Computed values

Within MACE-MPA-0 (machine-learned potential), Ni2PtFe2 (space group Cm) is found to have a formation energy of -0.07 eV per atom.
Within PBEsol, TiSnPb2O6 (space group Fm-3m) (at 4.5 GPa) is found to have an electron effective mass of 0.27 electron masses.
Ta3SnS6 (space group P63/mcm) was studied in PBEsol, where its volume equals 20.6 Å³ per atom.
Within PET-OMat-S (machine-learned potential), Ni6Co3Fe2Mn (space group Pmm2) is found to have a volume of 11.1 Å³ per atom.
Zr2Ti2NbN5 (space group Immm) (-1.5% biaxial strain in the (100) plane) was studied in vdW-DF-cx, where its density of states within about 0.2 eV of the Fermi level equals 0.408 states/eV per atom, its energy relative to the unstrained cell equals 8.124 meV/atom and its mean in-plane stress, positive in tension equals -8.198 GPa.
Within PBE, spinel Al2CdS4 is found to have a density of 3.511 g/cm³, a mean distance to the nearest neighbour of 2.458 Å, a lattice constant a of 10.37 Å and a mean distance from the Cd site to its 4 nearest neighbours of 2.509 Å. As measured, it has a density of 3.65 g/cm³ (spinel, phase made at high pressure) and a = 10.24 Å (spinel, metastable high-pressure phase).
moncheite (PtTe2) was studied in r2SCAN+D3(BJ) (remark: without LO-TO splitting), where its highest zone-center phonon equals 171 cm⁻¹.
TaBiPb2O6 (space group P4/mmm) was studied in PBEsol, where its density equals 9.959 g/cm³, its mean distance to the nearest neighbour equals 2.220 Å, its lattice constant a equals 4.215 Å, its lattice constant c equals 8.451 Å and its mean distance from the Ta site to its 2 nearest neighbours equals 1.917 Å.
Within r2SCAN, TiHf3CN3 (space group P4mm) (+1% biaxial strain in the (110) plane) is found to have a volume of 11.5 Å³ per atom.
Within PET-OMAD-S (machine-learned potential), WTiLi2O6 (space group R3) (-2.25% uniaxial strain along [0001]) is found to have a volume of 9.9 Å³ per atom.
ordered Hf0.5Zr0.5NbN2 (space group Pmm2) was studied in r2SCAN, where its longest distance from Nb to its first shell of neighbours equals 2.252 Å.
Ba3LiN (space group P6_3/mmc) was studied in PBEsol, where its density of states within about 0.2 eV of the Fermi level equals 0.771 states/eV per atom.
Within PBE, Co5Rh2Ru2Ta3 (space group Pmm2) (-1.5% biaxial strain in the (001) plane) is found to have a calculated band gap of 0.00 eV.
Within r2SCAN, CuAg (space group P3m1) is found to have a volume of 14.6 Å³ per atom.
Within LDA, ordered Sn0.25Si0.75 (space group R3m) is found to have a calculated band gap of 0.17 eV.
Within PET-OMat-S (machine-learned potential), wurtzite AlSb (+2% biaxial strain in the (10-10) plane, other dimensions held) is found to have an energy relative to the unstrained cell of 8.192 meV/atom and a mean in-plane stress, positive in tension of 2.098 GPa.
Within PBE, Ni2CoFeB2 (space group Fmm2) is found to have a magnetic moment of 0.46 μB per atom.
Within SevenNet-l3i5+D3(BJ) (machine-learned potential), Y2InScO6 (space group R3) is found to have a volume of 13.4 Å³ per atom.
Within PBEsol, CuAu-ordered Ga0.5Al0.5As (space group P-4m2) (-1% biaxial strain in the (001) plane) is found to have an energy relative to the unstrained cell of 1.612 meV/atom and a mean in-plane stress, positive in tension of -1.137 GPa.
Within EAM (force field), 2H-Au is found to have a volume of 17.0 Å³ per atom. As measured, it has a volume of 17.77 Å³/atom (diffraction).
Within PBEsol, rock-salt SnTe (space group Fm-3m) (+1.6% uniaxial strain along [110]) is found to have an energy relative to the unstrained cell of 1.287 meV/atom and a uniaxial stress, positive in tension of 0.831 GPa.
Within GW (G0W0 from PBE), ordered LiCl0.5I0.5 (space group R-3m) (-3.6% biaxial strain in the (10-10) plane, other dimensions held) is found to have a calculated band gap of 5.08 eV.
Ir2RuSc3P3 (space group Amm2) (+2% biaxial strain in the (010) plane) was studied in rVV10, where its calculated band gap equals 0.00 eV.
Within PBEsol, TiSnSr2O6 (space group Fm-3m) is found to have a volume of 12.6 Å³ per atom.